DFT results

Compound, Space group, System, Method, Remark, Result
Na6(BO4)(BO3), P21, (110) facet, r²SCAN, -, surface energy 0.52 J/m2
CoBe, Pm-3m, -, "r²SCAN, from the Fermi surface", -, mean plasma frequency 7.27 eV
SrLu2O4, Pnma, -, an estimate of Ce³⁺'s light (PBEsol ΔSCF and a learned potential's force constants), -, estimated Stokes shift of Ce³⁺ 0.25 eV; estimated width of each of Ce³⁺'s two emission bands at 300 K 212 meV
ZnGeI2Br4, C2/c, -, HSE, -, calculated least direct gap 3.65 eV; calculated band gap with spin-orbit coupling 3.35 eV
CuSc15O24, R-3, -, r²SCAN, -, formation energy -3.65 eV/atom
Li3Ta2VO6, Cmcm, -, r²SCAN, -, bulk modulus 172 GPa
FeSi23O47F, P1, -, r²SCAN, -, volume 12.8 Å³/atom
BiCu2SbSe2S2(001), Pmn21, -, r²SCAN+D4, -, surface energy 0.42 J/m2
Ba3Sc4O9, R-3, -, r²SCAN, -, magnetic moment 0.00 μB/atom
Zr3Ti3W4S20, P3, -, r²SCAN+rVV10, -, formation energy -1.32 eV/atom
Cd2TeS, P3m1, -, r²SCAN+rVV10, -, magnetic moment 0.00 μB/atom
RhZn2Ga(001), Cmme, -, r²SCAN+rVV10, -, work function 4.46 eV
NaAgSnTe2, Pnma, -, r²SCAN+rVV10, -, magnetic moment 0.00 μB/atom
BeMnHfO4, Pnma, -, r²SCAN+U, -, calculated least direct gap 3.46 eV; calculated band gap with spin-orbit coupling 3.38 eV
Ag8Mg3PdSi4Se16, P-4m2, ISPIN = 1, HSEsol, -, formation energy -0.53 eV/atom
YBiTeO6(102), P212121, -, r²SCAN, -, surface energy 0.86 J/m2
Ni2ZnSi, Fm-3m, -, r²SCAN, -, formation energy -0.37 eV/atom
Cs4(SO4)Te, Pmc21, -, HSE, -, formation energy -1.69 eV/atom
double perovskite tricalcium tungstate(001), -, -, r²SCAN, from the mean of two faces 1.0 eV apart; about 1.6 eV less on a face of like energy, semilocal ionisation energy 5.81 eV; semilocal electron affinity 2.18 eV
NaSc6RuI12, R3, -, r²SCAN+rVV10, the magnetic order is undecided, largest atomic moment 0.25 μB; magnetisation 0.00 T
Ba2Cu5Si2, Cmcm, -, r²SCAN, -, formation energy -0.23 eV/atom
BaAl4, Imma, -, r²SCAN, -, bulk modulus 46 GPa
chromium borate (CrBO3), R-3c, "(10-14) facet, on: cation", r²SCAN, -, adsorption energy of H2O on a metal or metalloid ion -1.47 eV; adsorption energy of NH3 on a metal or metalloid ion -1.72 eV; adsorption energy of H2O on a metal or metalloid ion less that of NH3 0.26 eV
Be15Tl2Ge15P32(111), P-4, -, r²SCAN, -, surface energy 1.12 J/m2